Simulation summary

crystal & symmetry & case & theory & remark & result & measured \\
\hline
Zr$_{3}$Si$_{4}$C$_{7}$ & R3m, #160 & - & DFT-PBEsol & - & hole mass (harmonic mean over directions) 1.521 m_e & - \\
NbRh & P2/m, #10 & at 12 GPa & optPBE-vdW & - & volume 15.2 Å³ per atom & NbRh (P4/mmm) at ambient pressure: volume = 15.38 Å³/atom (diffraction) \\
hexagonal delafossite ScCuO$_{2}$ & - & -3% [1-100] uniaxial strain & DFT-PBEsol & - & volume 12.3 Å³ per atom & unstrained ScCuO2 (P63/mmc): volume = 12.78 Å³/atom (11 K, diffraction) \\
Zn$_{3}$S$_{2}$Se & P3m1, #156 & +1.5% biaxial strain parallel to (0001) & Stillinger-Weber (force field) & - & energy relative to the unstrained cell 3.803 meV/atom; mean in-plane stress, positive in tension 1.951 GPa & - \\
RbK2ReO4 & I-4 & -0.8% biaxial strain in the (001) plane & DFT-HSE06 & - & theoretical band gap 3.40 eV & - \\
Na$_{5}$Ga$_{2}$ & R-3m, #166 & - & DFT-PBEsol & - & formation energy 0.01 eV per atom & - \\
MgBeSn$_{2}$As$_{4}$ & I-4, #82 & - & rVV10 & - & formation energy -0.21 eV per atom & - \\
Ga$_{3}$Al$_{2}$N$_{4}$Sb & R3m, #160 & - & vdW-DF-cx & doubtful: it includes the strain energy of another functional's geometry & formation energy -0.85 eV per atom & - \\
w-BN & P6$_{3}$mc, #186 & -1.2% [11-20] uniaxial strain & GFN1-xTB (tight binding) & - & energy relative to the unstrained cell 2.362 meV/atom; uniaxial stress, positive in tension -10.77 GPa & - \\
Pt$_{2}$S$_{2}$SeTe & Pm, #6 & - & HSE06+D3(BJ) & - & volume 18.7 Å³ per atom & - \\
PtAg$_{3}$Zn$_{4}$ & P4/mmm, #123 & - & DFT (LDA) & - & theoretical band gap 0.00 eV & - \\
Cd$_{3}$Zn$_{2}$Se$_{2}$Te$_{3}$ & R3m, #160 & +0.75% biaxial strain parallel to (0001) & Stillinger-Weber (force field) & - & energy relative to the unstrained cell 0.964 meV/atom; mean in-plane stress, positive in tension 0.708 GPa & - \\
Pb$_{2}$Zn$_{2}$STe$_{2}$Se & Pm, #6 & - & DFT-PBEsol & - & formation energy -0.37 eV per atom & - \\
GeInSbSe & P3m1, #156 & lattice fixed to that of GeGaSbSe & DFT (LDA) & doubtful: it relaxed to a cell whose proportions differ from the given one's by over 8%; without LO-TO splitting & highest zone-center phonon frequency 269 cm⁻¹ & - \\
Cd$_{2}$Mg$_{2}$STe$_{2}$Se & Amm2, #38 & - & DFT-r2SCAN & - & lowest optical phonon at the zone centre (negative if imaginary) 32.88 cm⁻¹ & - \\
CsNa$_{2}$BiBr$_{6}$ & R3, #146 & +2.4% biaxial strain parallel to (0001) & DFT-r2SCAN & - & strain normal to the (0001) plane -2.201 % & - \\
AsSBr & P6$_{3}$mc, #186 & - & PBEsol+D3(BJ) & - & theoretical band gap 1.40 eV & AsSBr (phase not stated): optical gap = 2.67 eV (absorption edge) \\
Ga$_{3}$AlP$_{4}$ & P-4m2, #115 & -0.75% biaxial strain parallel to (001) & SevenNet-0 (machine-learned potential) & - & volume 20.7 Å³ per atom & - \\
SnCoGe & F-43m, #216 & - & DFT-r2SCAN & - & density 8.131 g/cm³; mean distance to the nearest neighbour 2.551 Å; lattice constant a 5.891 Å; mean distance from the Co site to its 8 nearest neighbours 2.551 Å & - \\
VPd$_{3}$Se$_{4}$ & P-43m, #215 & lattice fixed to that of VNi$_{3}$Se$_{4}$ & DFT-PBEsol & - & lowest optical phonon at the zone centre (negative if imaginary) 34.97 cm⁻¹ & - \\
KSrAs & F-43m, #216 & - & DFT-PBEsol & - & formation energy -0.73 eV per atom & - \\
AlAsSnSe & P3m1, #156 & - & optB88-vdW & without LO-TO splitting & highest zone-center phonon frequency 347 cm⁻¹ & - \\
GaAlAs$_{2}$ & P2$_{1}$/m, #11 & - & DFT-PBEsol & - & volume 23.3 Å³ per atom & - \\
CoAu$_{2}$CuSn$_{2}$ & Immm, #71 & +0.75% [100] uniaxial strain & DFT-PBEsol & not the ground state & volume 17.3 Å³ per atom & - \\